Computed values

According to PET-OMat-S (machine-learned potential), V9W4 (R-3m, rhombohedral) has a cell volume per atom of 14 Å³ per atom.
At the r2SCAN+SOC level, Na2FeRuS6 (R-3) shows a total magnetic moment per atom of 0.3 μ_B/atom.
At the HSE06+D3 level, COTe (R3m) (at 2 GPa) shows a cell volume per atom of 24 Å³ per atom.
At the LDA level, MgHg5SeTe5 (P3m1, trigonal) shows a cell volume per atom of 33 Å³ per atom.
At the LDA level, CaTeSe2 (P4mm) (on the lattice of BaTeSe2) shows a computed band-gap energy of 0.0 eV.
At the SevenNet-0 (machine-learned potential) level, CuIn2Bi (R3m, rhombohedral) shows a cell volume per atom of 25 Å³ per atom.
According to GGA-PBEsol, Cd4La3GdPd8 (R-3m) has a cell length a of 9.228 Å, a c-axis lattice parameter of 13.60 Å, a density ρ of 9.313 g/cc and a mean nearest-neighbour distance of 2.790 Å.
According to rVV10, C7H13Cl2N (P212121) (at 1 GPa) (remark: without LO-TO splitting) has a highest phonon wavenumber at q = 0 (without LO–TO splitting) of 3062 cm⁻¹.
According to r²SCAN, Ti2Co4IrPt (P4/mmm, tetragonal) has an enthalpy of formation of -0.4 eV per atom.
According to MACE-MPA-0 (machine-learned potential), Sn2HgZn2Te5 (R3m, rhombohedral) has a cell volume per atom of 37 Å³ per atom.
According to GGA-PBEsol, ordered Si0.125Ge0.875 (P-4m2, tetragonal) (+3% uniaxial strain along [001]) has an elastic strain energy of 6.095 meV atom⁻¹ and a longitudinal stress in uniaxial tension (+) or compression (−) of 2.960 GPa.
At the r²SCAN level, indium(I) iodide (InI) (Fm-3m, cubic) shows a cell volume per atom of 42 Å³ per atom. In the lab, InI (Cmcm) shows a volume of 37.20 Å³/atom (diffraction).
According to HSE06+D3(BJ), C3H6N10O3 (P1) (at 4 GPa) has a cell volume per atom of 8 Å³ per atom. As measured, C3H6N10O3 (P1) at ambient pressure has a volume of 9.53 Å³/atom (296 K, diffraction).
At the v2-sregTM level, Mn5FeAu2N2 (I4/mmm) shows a total magnetic moment per atom of 2.0 μ_B/atom.
At the LDA level, SrAg3 (P63/mmc, hexagonal) (remark: doubtful) shows a D(E) averaged from about 0.2 eV below to about 0.2 eV above EF of 0.311 states/eV per atom.
At the BEEF-vdW level, Mn3Co4Ge (Cmmm) (remark: doubtful: it includes the strain energy of another functional's geometry) shows a ΔE relative to the I4/mmm configuration of 27.64 meV atom⁻¹.
At the r²SCAN level, BaPtTeS6 (P312, trigonal) shows a ΘD (elastic) of 224.0 K.
At the HSE06+D3 level, titanium trisulfide (TiS3) (P21/m, monoclinic) (+5.4% shear strain between [100] and [010]) shows a computed min. direct gap of 0.884 eV, an elastic strain energy of 6.332 meV atom⁻¹ and a τ_shear of 2.044 GPa. When unstrained TiS3 (P21/m) is measured, the optical gap is 1.0 eV (rounded literature value).
According to rVV10, C7H6Bi2 (P21) has an average electron effective mass of 2.12 m0.
At the HSE level, Pb2ZrO6 (P-3m1, trigonal) shows a computed band-gap energy of 0.9 eV.
At the HSE level, Sr2CdZnO2S2 (P3m1) shows an enthalpy of formation of -1.9 eV per atom.
At the evGW0@r2SCAN level, Sr2OTe (P4/nmm, tetragonal) (at 6 GPa) shows an onset of the high-absorption region (α ≥ 10/μm) of 4.320 eV, an optical reflectivity at a wavelength of 589 nm of 14.45 %, a real part of the complex refractive index at 589 nm of 2.226, an optical constant k at λ = 589 nm of 0.000, a real part of the complex refractive index at 193 nm of 2.471 and an optical constant k at λ = 193 nm of 1.299.
According to DD-PBE0, ordered Cd0.75Hg0.25S (Amm2, orthorhombic) (+1.5% biaxial strain in the (010) plane, other dimensions held) has a computed band-gap energy of 1.5 eV.
According to r2SCAN+D3(BJ), Hf2Zr2Se7Te (Cm, monoclinic) has a cell volume per atom of 26 Å³ per atom.